First-principles data

Q: What does r2SCAN+rVV10 give for NaMg2GaTe4 (Pc, #7)?
A: The rigidity modulus is 9 GPa and the E-modulus is 26 GPa.

Task: estimate the r²SCAN result for CsGdCo4Si4 (P4/mmm, #123).
Answer: V/N 18.3 A^3/atom

Task: estimate the r²SCAN result for a (130) slab of SrY4O6 (Cmcm, #63).
Answer: specific surface energy 0.79 J/m^2

Task: estimate the r²SCAN result for NbGe2 (Pnma, #62).
Answer: V/N 17.0 A^3/atom

Task: estimate the r²SCAN result for Mg4MnNbN6 (C2, #5).
Answer: ρ 4.58 g cm⁻³, energy above the convex hull of competing phases 102 meV atom⁻¹, cohesive energy 4.70 eV per atom and N(EF) 0.35 per eV per atom

Q: What does HSE give for LaB3N4 (P-62c)?
A: The calculated band-gap energy is 2.67 eV.

Task: estimate the r²SCAN result for RhPO4 (Pnma, #62).
Answer: ρ 5.08 g cm⁻³, energy above the convex hull of competing phases 11 meV atom⁻¹ and cohesive energy 5.07 eV per atom

Task: estimate the r²SCAN result for Rb2PdGeO4 (P4_2/m, #84).
Answer: E_form -1.46 eV per atom

Task: estimate the G₀W₀@r2SCAN result for CsLiO (Cmce).
Answer: calculated G₀W₀ gap 4.38 eV

Q: What does r2SCAN+rVV10 give for K5(CN2)2(NH2) (Pccn, #56)?
A: The rigidity modulus is 11 GPa and the E-modulus is 30 GPa.

Q: What does r2SCAN+rVV10 give for CdAl2S4 (R3m, #160)?
A: The E_form is -1.08 eV per atom.

Task: estimate the HSEsol result for ordered Cd0.25Zn0.75Se0.25S0.75 (R3m, #160).
Answer: calculated band-gap energy 2.54 eV

Q: What does r²SCAN give for Ca8Y4Cu3O6N6 (Immm, #71)?
A: The E_surf for the lowest-energy termination of the most easily formed face is 0.77 J/m^2.

Task: estimate the r²SCAN result for a neutral missing scandium atom (v_Sc) in ScPt3 (R-3m, #166) (Sc-rich).
Answer: defect formation energy 5.45 eV

Task: estimate the r²SCAN result for RhPtSb2 (P-6m2, #187).
Answer: V/N 20.0 A^3/atom

Task: estimate the HSE06 with spin-orbit coupling where it matters, at 300 K result for wolframite InTaO4.
Answer: electron density-of-states effective mass (HSE06) 1.82 m_e

Q: What does r²SCAN give for the (10-2) surface of Hf8N (P2/m)?
A: The vacuum work function is 3.88 eV.

Q: What does r2SCAN+rVV10 give for RbSeS (C2/c, #15)?
A: The magnetic moment per atom is 0.00 μB per atom.

Task: estimate the r²SCAN result for α-Bi2O3 (P2_1/c, #14).
Answer: K0 55 GPa
Experiment gives it a bulk modulus of 85.4 GPa (alpha, monoclinic, powder, 300 K, high-pressure synchrotron XRD).

Q: What does HSE give for CaZnSiO4 (Pnma)?
A: The calculated band-gap energy is 5.14 eV.

Q: What does r²SCAN give for ErHfN2 (P6_3/mmc, #194)?
A: The rigidity modulus is 143 GPa and the E-modulus is 354 GPa.

Task: estimate the r²SCAN result for Ho5Pt3 (P63/mcm).
Answer: E_form -1.13 eV per atom

Q: What does r²SCAN give for a (21-31) slab of ordered In1.5Ga0.5O3 (R-3, #148)?
A: The specific surface energy is 1.26 J/m^2.

Q: What does r²SCAN give for the (101) surface of CuMgAsO4 (Cmcm)?
A: The specific surface energy is 0.59 J/m^2.

Q: What does LAK give for BaMg8Zn7Si16P32 (P-4, #81)?
A: The E_form is -0.47 eV per atom.

Q: What does HSE give for NaReO3 (P21/m)?
A: The highest magnetic moment on any atom is 0.39 μB and the magnetisation μ0M is 0.00 T.

Task: estimate the r²SCAN result for a (001) slab of KMgMnAs2 (I-4m2, #119).
Answer: vacuum work function 2.40 eV

Task: estimate the r²SCAN result for YAg2SnTe4 (R-3m, #166).
Answer: K0 51 GPa

Q: What does HSE give for AcCu8In7O16 (C2/m)?
A: The ρ is 6.48 g cm⁻³ and the energy above the convex hull of competing phases is 32 meV atom⁻¹.

Q: What does r2SCAN+U give for orthorhombic Sc2Mo3O12?
A: The V/N is 18.2 A^3/atom.

Q: What does r²SCAN give for Co2Ge3 (P-3m1, #164)?
A: The K0 is 152 GPa.

Task: estimate the r2SCAN+rVV10 result for Rb4KCuO3 (Immm, #71).
Answer: E_form -1.13 eV per atom